In the lab, CaSnO3 (R-3) shows a band gap of 4.4 eV (powder, optical absorption). Within AM05, ilmenite-type calcium stannate is found to have a calculated max. energy gap near EF of 3.210 eV and a calculated energy separation between the highest filled and lowest empty states of 3.210 eV. monoclinic Ga8P2As3Sb3 (Pm) was studied in HSE06, where its calculated max. energy gap near EF equals 0.363 eV and its calculated energy separation between the highest filled and lowest empty states equals 0.363 eV. Germanium replacing phosphorus (GeP) (next to 4 N) in orthorhombic P4N6O (Pnnm) (1 in 16) was studied in DD-r2SCANH, where its calculated max. energy gap near EF equals 5.523 eV, its calculated energy separation between the highest filled and lowest empty states equals 1.813 eV, its net μ_spin per cell equals 1 μB and its largest on-site spin moment equals 0.224 μB. Within HSE06, mercury replacing cadmium (HgCd) in triclinic Cd2BaK2Te4 (P-1) (1 in 6) is found to have a calculated max. energy gap near EF of 1.818 eV and a calculated energy separation between the highest filled and lowest empty states of 1.818 eV. A neutral antimony-on-silver antisite (SbAg) in monoclinic Ag2KCs3Sb2 (Pm) (32-atom cell) was studied in DSH, where its calculated max. energy gap near EF equals 1.625 eV and its calculated energy separation between the highest filled and lowest empty states equals 1.625 eV. Within SCAN+rVV10, CsGeO6I (P312) is found to have a calculated max. energy gap near EF of 3.321 eV and a calculated energy separation between the highest filled and lowest empty states of 3.321 eV. Within rSCAN, gallium replacing tin (GaSn) (6-fold site) in orthorhombic Sn2CaO4 (Imma) (1 in 8) is found to have a calculated max. energy gap near EF of 1.269 eV and a calculated energy separation between the highest filled and lowest empty states of 0.000 eV. A nanosheet of Pt2Se3Te was studied in HSE06+D3(BJ), where its calculated max. energy gap near EF equals 0.846 eV and its calculated energy separation between the highest filled and lowest empty states equals 0.846 eV. Within vdW-DF-cx, phosphorus replacing silicon (PSi) (site 1 of 4) in orthorhombic Ge2Si (Pmm2) (1 in 16) is found to have a calculated max. energy gap near EF of 0.236 eV and a calculated energy separation between the highest filled and lowest empty states of 0.000 eV. In the lab, Al2GaN3 (alloy, P63mc) shows a band gap of 4.87 eV (film, optical transmittance and reflectance). tetragonal Al2GaN3 (P4/nmm) was studied in r2SCANh, where its calculated max. energy gap near EF equals 3.782 eV and its calculated energy separation between the highest filled and lowest empty states equals 3.782 eV. A neutral potassium monovacancy (VK) (8-fold site) in monoclinic NaK2BP2 (C2/m) (36-atom cell) was studied in PBEsol, where its calculated max. energy gap near EF equals 1.892 eV and its calculated energy separation between the highest filled and lowest empty states equals 0.000 eV. Within HSE06, zirconium replacing niobium (ZrNb) in defect pyrochlore potassium niobate (1 in 8) is found to have a calculated max. energy gap near EF of 4.377 eV, a calculated energy separation between the highest filled and lowest empty states of 0.000 eV, a net μ_spin per cell of 1 μB and a largest on-site spin moment of 0.067 μB.